Calculated properties

InBi4Se7 in P-3m1, +2% biaxial strain in the (0001) plane | GFN1-xTB (tight binding) | E$_{strain}$ 3.829 meV per atom | average in-plane stress (σ$_{xx}$ + σ$_{yy}$)/2 (tensile > 0) 1.327 GPa
tetragonal Rb$_{2}$CaBr$_{4}$ in I4/mmm, #139 | rMS-RPBEl | average electron effective mass 0.43 m_0
NbAsP in P2/c | optB88-vdW (remark: doubtful: it includes the strain energy of another functional's geometry) | ΔH$_{f}$ -0.58 eV per atom
monoclinic Ba$_{2}$LaRhO$_{6}$ in C2/m, #12 | PBEsol+DMFT | largest paramagnetic-state d-shell local moment at long times 1.427 μB | max. d-shell μ$_{inst}$ 1.908 μB
Ba4YSbO8 in Cmmm | DD-r2SCANH | calculated bandgap 5.59 eV
rhombohedral Sr$_{2}$AgO$_{2}$Cl in R$\bar{3}$m, #166 | DFT (PBEsol) | refractive index at 193 nm 1.927 | extinction coefficient at 193 nm 0.487 | orientationally averaged refractive index in the long-wavelength limit 1.949 | n$_{e}$ − n$_{o}$ -0.057
β-strontium disilicide | DFT (PBEsol) | electronic density of states near the Fermi level (within about 0.2 eV) 0.274 states/eV per atom
orthorhombic mercury dichloride (HgCl$_{2}$) in Pnma, #62 | rVV10 (remark: doubtful: it includes the strain energy of another functional's geometry) | ΔH$_{f}$ -0.70 eV per atom; vs experiment: formation enthalpy -224.3 kJ/mol (orthorhombic)
perovskite YRuO$_{3}$ | DFT (PBEsol) | electronic density of states near the Fermi level (within about 0.4 eV) 0.579 states/eV per atom | spin polarisation near the Fermi level -30.25 % | largest atomic spin magnetic moment 0.687 μB; vs experiment: ordered moment 0.33 μB (for Ru, 1.7 K, neutron powder diffraction)
monoclinic K$_{2}$LiAgPbO$_{4}$ in Cm, #8, constrained to the K$_{2}$NaLiPbO$_{4}$ lattice | DFT (r2SCAN) | mean nearest-neighbour distance 2.179 Å | average nearest-neighbor distance at the 4-coordinate Ag site 2.304 Å
Cu2ZnSiTe4 in Ama2 | DFT (PBEsol) | mean atomic volume 25.9 Å³ per atom
rhombohedral Mn$_{2}$Pd$_{4}$InPb in R$\bar{3}$m, #166 | DFT (r2SCAN) | calculated bandgap 0.00 eV
Ca2Ni2O5 in P4/mmm, +1.2% biaxial strain in the (110) plane | DFT (r2SCAN) | a-axis lattice constant 3.678 Å | lattice parameter c 7.466 Å | mass density 4.564 g/cc | mean nearest-neighbour distance 2.004 Å | shortest center-to-vertex distance in the Ni coordination polyhedron 1.861 Å | longest center-to-vertex distance in the Ni coordination polyhedron 1.883 Å
Sr2TeCl2 in P-3m1, on the lattice of Ca2TeCl2 | r2SCAN+D3(BJ) | average electron effective mass 0.47 m_0
orthorhombic Sc$_{2}$AgZn in Pmma, #51 | MACE-MPA-0 (machine-learned potential) | mean atomic volume 19.6 Å³ per atom
tetragonal carbon dioxide (CO$_{2}$) in P4$_{2}$/mnm, #136, at 2 GPa | HISS | calculated bandgap 9.45 eV
Sr2FeO3Cl in P4/nmm, on the lattice of Ca2FeO3Cl | optB88-vdW | magnetization M 0.60 μ_B/atom
rhombohedral Ga$_{2}$TeS in R3m, #160 | rev-vdW-DF2 | mean atomic volume 26.2 Å³ per atom
triclinic C$_{14}$H$_{4}$O$_{12}$ in P$\bar{1}$, #2 | rVV10 | ΔH$_{f}$ -0.27 eV per atom
hexagonal indium(III) nitride, (0001) biaxial strain, ε$_{∥}$ = +2.25%, ε$_{⊥}$ = 0 | PET-OMat-S (machine-learned potential) | E$_{strain}$ 13.63 meV per atom | average in-plane stress (σ$_{xx}$ + σ$_{yy}$)/2 (tensile > 0) 5.844 GPa
trigonal Na$_{2}$BePbP$_{2}$ in P3m1, #156 | DFT (r2SCAN) | elastic stiffness coefficient c$_{13}$ 11.03 GPa | elastic stiffness coefficient c$_{33}$ 52.11 GPa | elastic stiffness coefficient c$_{44}$ 5.04 GPa | VRH Poisson's ratio 0.293
monoclinic HgCd$_{4}$SeTe$_{4}$ in Cm, #8, at 4.5 GPa | Stillinger-Weber (force field) | mean atomic volume 29.8 Å³ per atom
tetragonal Ga$_{5}$Al$_{2}$Sb$_{7}$ in I$\bar{4}$m2, #119, ε_[001] = +1.2%, uniaxial | PET-MAD-S 1.6+D3(BJ) (machine-learned potential) | mean atomic volume 28.7 Å³ per atom
trigonal SiSn in P$\bar{3}$m1, #164, ε_[11$\bar{2}$0] = -2%, uniaxial | GFN1-xTB (tight binding) | E$_{strain}$ 2.048 meV per atom | uniaxial stress (+ tensile, − compressive) -1.262 GPa